hexagonal Cu3Sn (space group P63/mmc) / r2SCAN / average volume per atom: 14.1 Å^3/atom; vs experiment: Cu3Sn (Cmcm): volume 14.27 Å³/atom (293 K, diffraction)